{"formula": "Hf2GaSb3", "sg": "No. 115", "case": "Pb on the Ga site (Pb_Ga), 1 of 4 replaced", "xc": "r²SCAN", "a-axis lattice constant [Å]": 3.956, "unit cell dimension c [Å]": 8.680, "doped-site bond distance d_avg, averaged over the 8 nearest neighbours [Å]": 2.984, "volumetric strain based on volume per atom [%]": 2.599}
{"formula": "Ti6Ni16Ge7", "sg": "No. 225", "case": "Mn on the Ti site (Mn_Ti), 1 of 6 replaced", "xc": "GGA-PBEsol", "energy of substitution [eV]": 1.71}
{"formula": "zinc(II) chloride", "sg": "No. 137", "case": "2D form, 5 ML", "xc": "PBE+D3(BJ)", "cleaving energy [J m-2]": 0.20}
{"formula": "GeSi2", "sg": "No. 12", "xc": "MACE-MPA-0 (machine-learned potential)", "volume [Å^3/atom]": 21.4}
{"formula": "chromium(III) tantalate", "sg": "No. 31", "expt.": "CrTaO4 (alloy, P42/mnm): band gap 2.82 eV (UV-vis diffuse reflectance)", "xc": "HSE", "remark": "doubtful: the step to a band edge, which was taken from another method's bands, may not hold here", "computed band-gap energy [eV]": 2.05}
{"formula": "(001) In2MoO6 surface", "sg": "No. 136", "case": "4.8 Å thick", "xc": "GGA-PBEsol", "remark": "doubtful: it includes the strain energy of another functional's geometry", "surface formation energy [J m-2]": 1.49}
{"formula": "MnZn", "sg": "Pm-3m", "case": "(110) surface, 8.5 Å film", "xc": "WC", "remark": "not the ground state; doubtful: it includes the strain energy of another functional's geometry", "surface formation energy [J m-2]": 1.84}
{"formula": "L10 NiZn", "sg": "P4/mmm", "case": "neutral Zn-on-Ni antisite, 32-atom cell, Ni-rich", "xc": "SevenNet-l3i5 (machine-learned potential)", "energy of formation [eV]": 0.86}